Simulation summary

Crystal  Space group  Theory  Result  measured
triclinic Sr2NiTeO6  P-1  HSE06 hybrid DFT  theoretical minimum direct energy gap 3.71 eV  Sr2NiTeO6 (C2/m): optical gap 3.71 eV (from a Tauc plot for direct transitions, at 298 K, by diffuse reflectance, on a powder)
monoclinic PbThO2(TeO3)  Cm  r2SCANh  theoretical minimum direct energy gap 4.20 eV; ρ_calc 8.01 g/cm^3  -